Simulation summary

Within EV93, a (11-20) slab of Cd₄HgSTe₄ (R3m) (9.0 Å film) is found to have an ionization potential of 5.02 eV.
A Li-on-Hg substitution (site 2 of 2) in CdHgTe₂ (P3m1) (1 in 8) was studied in PET-OMat-S+D3(BJ) (machine-learned potential), where its substitution energy equals -1.17 eV.
A (1 0 0) slab of AsSU (P4/nmm) (3.8 Å film) was studied in PBEsol+SOC, where its density of states within about 0.2 eV of the Fermi level equals 1.920 states/eV per atom, its largest spin moment on one atom equals 0.812 μB and its largest orbital moment on one atom, in size equals 1.129 μB.
Neutral Al on the La site in AlGe₃La₂Rh₄ (P-4m2) (40-atom cell, from the pure elements) was studied in GGA-PBEsol, where its defect formation energy equals 2.80 eV.
Within r²SCAN, LuTeH (P-6m2) is found to have a bulk modulus of 78 GPa.
Within evGW0@r2SCAN, Sc2AlN3 (C2/m) is found to have a calculated band gap of 1.62 eV.
Within GFN1-xTB (tight binding), wurtzite BP is found to have a volume of 12.0 Å³ per atom. When BP (F-43m) is measured, the volume is 11.77 Å³/atom (diffraction).
Within r²SCAN, a Sn-on-Bi substitution in BBi₂Sc₄ (I4/mmm) (1 in 10) is found to have a density of states within about 0.4 eV of the Fermi level of 0.556 states/eV per atom.
Zr substituting for Y in YCo2Ga2 (Cmme) (1 in 6) was studied in HSE, where its density of states within about 0.4 eV of the Fermi level equals 0.423 states/eV per atom.
Within AM05, As₂Ni₅ (C2/c) is found to have a density of states within about 0.4 eV of the Fermi level of 0.669 states/eV per atom.
A neutral vacant Ge site in GeSiSn₂ (Ama2) (32-atom cell) was studied in r²SCAN, where its mean outward shift of the defect site's first shell of neighbours equals -0.491 Å and its largest shift of a host atom equals 1.990 Å.
A neutral W vacancy in WAl5 (P-1) (36-atom cell, W-rich) was studied in PET-OMAD-S (machine-learned potential), where its defect formation energy equals 2.45 eV.
Within MACE-MPA-0 (machine-learned potential), Ni₂ScYZn (Imm2) is found to have a bulk modulus of 91 GPa.
CaCoRuSi₂ (I-4m2) was studied in r²SCAN, where its volume equals 15.9 Å³ per atom.
Cd substituting for Ca in CaScNi2Al4 (Amm2) (1 in 4) was studied in HSE12, where its density of states within about 0.4 eV of the Fermi level equals 0.330 states/eV per atom.
A neutral O interstitial in Ga6NP5 (C222) (24-atom cell, from the pure elements) was studied in r²SCAN, where its defect formation energy equals -1.30 eV.